formula & space group & case & method & remark & volume [Å³ per atom] & observed \\
\hline
LiCo$_{2}$SbSe$_{4}$ & I$\bar{4}$2m & - & r2SCAN & - & 22.2 & - \\
Sc3CuPt & P2/m & - & r2SCAN & - & 20.0 & - \\
MgZnGeSiAs4 & I-4 & - & r2SCAN & - & 23.0 & - \\
copper chromium aluminum selenide CuCr$_{4}$AlSe$_{8}$ & F$\bar{4}$3m & -2% [110] uniaxial strain & PBEsol & - & 19.8 & - \\
Cd$_{2}$Zn$_{5}$S$_{4}$Se$_{3}$ & R3m & - & r2SCAN & - & 22.5 & - \\
Pd-Au-Sn compound Pd$_{5}$AuSn$_{3}$ & P6$_{3}$/mcm & at 2.5 GPa & r2SCAN & - & 16.9 & - \\
D019 Fe3Ga & P63/mmc & +1% uniaxial strain along [0001] & PBEsol & - & 11.6 & unstrained Fe3Ga (Pm-3m): volume = 12.67 Å³/atom (diffraction) \\
Mn-Nb-Fe compound Mn$_{3}$NbFe$_{2}$ & P4/mmm & - & r2SCAN+rVV10 & - & 13.7 & - \\
cesium titanium sulfide CsTiS$_{2}$ & R3m & - & HSE06 & - & 24.4 & - \\
CuY$_{2}$PSe$_{2}$ & I$\bar{4}$m2 & - & PBEsol & - & 27.2 & - \\
lutetium aluminum niobium oxide Lu$_{2}$AlNbO$_{7}$ & Cm & - & r2SCAN & - & 14.2 & - \\
As$_{4}$GeS$_{8}$ & F$\bar{4}$3m & at 3 GPa & r2SCAN & - & 21.3 & - \\
Ti-Pt-Al compound Ti$_{2}$PtAl$_{3}$ & Cmmm & - & PBEsol & - & 15.1 & - \\
niobium tungsten carbide NbWC$_{2}$ & Pmm2 & +2% [100] uniaxial strain & PET-OMAD-S (machine-learned potential) & - & 10.9 & - \\
CaGa$_{2}$Se$_{2}$Te$_{2}$ & Cccm & - & HISS & - & 28.7 & - \\
ordered Cs$_{0.5}$Na$_{0.5}$MgSb$_{0.75}$As$_{0.25}$ & I4mm & - & HSE06 & - & 33.3 & - \\
ordered InP$_{0.5}$As$_{0.5}$ & Pm & (001)-plane biaxial strain: +2.4% & GFN1-xTB (tight binding) & - & 28.0 & - \\
C16H4F10N4 & P-1 & at 1 GPa & MACE-MPA-0+D3(BJ) (machine-learned potential) & - & 10.1 & C16H4F10N4 (P-1) at ambient pressure: volume = 10.82 Å³/atom (100 K, diffraction) \\
Ag-Cu compound Ag$_{2}$Cu$_{5}$ & I4/mmm & starting from the Immm structure & EAM (force field) & doubtful: it relaxed to a cell whose proportions differ from the given one's by over 8% & 13.3 & - \\
iron hafnium fluoride FeHfF$_{6}$ & R$\bar{3}$ & - & PBEsol & - & 16.3 & - \\
ordered HgS$_{0.25}$Se$_{0.5}$Te$_{0.25}$ & R3m & - & Stillinger-Weber (force field) & - & 28.6 & - \\
barium ruthenium oxide Ba$_{2}$Ru$_{3}$O$_{8}$ & C2/m & - & PBEsol & - & 14.5 & - \\
Nb-W-Co-Ni compound Nb$_{4}$W$_{2}$CoNi & R$\bar{3}$m & (0001)-plane biaxial strain: +2% & r2SCAN & - & 16.2 & - \\
GaAlPSb & P3m1 & - & LDA & - & 24.0 & - \\
nickel gallium phosphide Ni$_{5}$GaP & P4/mmm & (100)-plane biaxial strain: +1.6% & HSE12 & - & 11.3 & - \\
ordered Si$_{0.3}$Ge$_{0.7}$ & I$\bar{4}$m2 & +2.4% [100] uniaxial strain & GFN1-xTB (tight binding) & - & 23.8 & - \\
hafnium nitride HfN & P$\bar{6}$2m & (0001)-plane biaxial strain: -1.5% & PBEsol & - & 12.2 & unstrained HfN (Fm-3m): volume = 11.53 Å³/atom (diffraction) \\
Ga$_{3}$AlAsBi$_{3}$ & Pmm2 & - & HSE06 & - & 29.5 & - \\
nickel silicide NiSi & P2$_{1}$/c & - & r2SCAN & - & 11.8 & NiSi (Pnma): volume = 12.15 Å³/atom (diffraction) \\
ordered Ti$_{3}$Te$_{0.5}$S$_{0.5}$ & Amm2 & ordered, space group Amm2, 0% unlike pairs & r2SCAN & - & 16.8 & - \\
WTiO4 & I41md & - & r2SCAN & - & 10.9 & - \\
ordered Hf$_{0.5}$Ti$_{0.5}$MoO$_{5}$ & P$\bar{1}$ & - & PBEsol & - & 15.8 & - \\